Simulation summary

We ran DFT-r2SCAN on monoclinic ZrSi2O6 [No. 15] and found that its volume per atom is 13.3 Å3/atom.

We ran DFT-r2SCAN on orthorhombic Zr-Cu-Sn compound ZrCuSn [No. 62] and found that its rms Fermi velocity is 4.33 10⁵ m/s.

We ran DFT-r2SCAN on Ti3InC2 MAX phase and found that its calculated band gap is 0.00 eV.

When Bi4O7 [P-1] is calculated with DFT-r2SCAN, the rigidity modulus is 41 GPa and the elastic modulus is 105 GPa.

When C [Fd-3m] is calculated with a calculation of effective masses (r²SCAN on HSE06's structure, without spin-orbit coupling), the electron effective mass for density of states calculations is 1.63 mₑ, the valence-band DOS effective mass is 1.25 mₑ, the ⟨mh*⟩ is 0.42 mₑ, the minimum energy separation to the next conduction band for states near the CBM is 1.86 eV, the m*e along the lightest axis is 0.39 mₑ and the effective electron mass mn* in the direction of largest mass is 0.39 mₑ. Measurements on it find a hole mass of 1.1 m_e (diamond, single crystal, 1e+16 carriers per cm³, 300 K, type IIb, p-type, optical) and an electron mass of 0.386 m_e (diamond, single crystal, conductivity, time-resolved cyclotron resonance).

We ran r²SCAN+U on SrLaMnTaO6 [Pc] and found that its formation enthalpy is -3.27 eV per atom.

When rhombohedral ordered TbSe0.5S0.5 [No. 160] is calculated with DFT-r2SCAN (remark: 4f moments left out), the net spin moment is 0.00 μ_B/atom.

When Ag2CdSiSe3S [Cm] (bands: hse06, direction: fastest, kelvin: 300, field: 100, length: 50, deformation: 1.5) is calculated with ensemble Monte Carlo (on r²SCAN's valleys corrected by HSE06, with an input set by hand) (remark: with an input chosen by hand, with imaginary phonons left out), the electron ⟨v⟩ over the first 50 nm travelled at F = 100 kV/cm is 2.73 10⁷ cm/s and the electron mobility parallel to the electric field (Monte Carlo) is 660 cm2/V·s.

We ran DFT-HSE06 on chalcopyrite CuAlTe2 and found that its calculated smallest direct band-gap energy Eg,dir is 2.22 eV, its calculated energy gap including spin-orbit interaction is 2.02 eV, its mass per unit volume is 5.19 g/cc and its ΔE vs. competing phases is -71 meV per atom. Experiment gives it a band gap of 2.06 eV (chalcopyrite, 300 K), a band gap of 2.18 eV (single crystal, 80 K, absorption edge from transmission and reflection) and a density of 5.47 g/cm³ (chalcopyrite, 298 K).

When chalcopyrite CuAlSe2 (temperature: 300, mass of: Cu, mass: 27.0) is calculated with Boltzmann equation in r²SCAN+rVV10, with Cu's mass set to 27, the wave-like tunneling fraction of the lattice thermal conductivity at room temperature from the Boltzmann transport equation in r2SCAN with the mass of one element altered is 0.76 %, the 4-phonon to total scattering rate ratio τ_4ph⁻¹/τ_tot⁻¹ for heat-carrying modes with one element's mass rescaled (phonon BTE, r2SCAN, 300 K) is 20.8 %, the phonon MFP at 50% κL accumulation at room temperature from the r2SCAN BTE with the atomic mass of one element modified is 320.3 nm, the κL along a at room temperature (BTE, r2SCAN, one element's mass modified) is 15.46 W m-1 K-1, the r2SCAN lattice thermal conductivity κ_lat in the b direction at room temperature from the Boltzmann transport equation with one element's mass altered is 15.46 W m-1 K-1 and the lattice thermal conductivity along the c axis at room temperature (BTE, r2SCAN, one element's mass modified) is 15.92 W m-1 K-1.

When rhombohedral CdGa4Sb4Se [No. 160] is calculated with DFT-r2SCAN, the calculated Kane energy at the minimum direct band gap is 6.93 eV.

When Y2TeS [R3m] is calculated with r²SCAN+rVV10, the volume per atom is 24.7 Å3/atom.

We ran phonons alone in r²SCAN, at 300 K on orthorhombic titanium niobium carbide (Ti2NbC3) [No. 71] (spin-orbit: if heavy) and found that its ρph(300 K) is 17.91 μΩ·cm and its 300 K mean free path of conduction electrons is 6.7 nm.

When a (21-31)-oriented surface of trigonal Hf6ON2 [No. 162] is calculated with DFT-r2SCAN, the E_surf is 2.02 J m-2.

When Ba3(PO4)2 [R-3m] is calculated with r²SCAN+rVV10, the rigidity modulus is 42 GPa and the elastic modulus is 108 GPa.

We ran AMSET without the carriers' screening of phonons (r²SCAN's bands fitted to HSE06's, with spin-orbit coupling) on orthorhombic Ca5Bi6O8Cl12 [No. 71] and found that its fraction of electron scattering due to polar phonons in the pure crystal at 900 K is 92 %, its AMSET peak σS² along the most favourable axis divided by σS² along the least favourable axis at equal n-type doping and 900 K is 1000, its (S²σ)_max along the best-performing axis (n-type, T = 900 K, AMSET) is 4.2 μW/(cm K²), its electrical conductivity at an electron concentration of 10¹⁹ cm⁻³ and 900 K (AMSET) is 2 S/cm and its AMSET-calculated mobility at 900 K for an electron concentration of 10¹⁹ cm⁻³ is 1 cm2/V·s.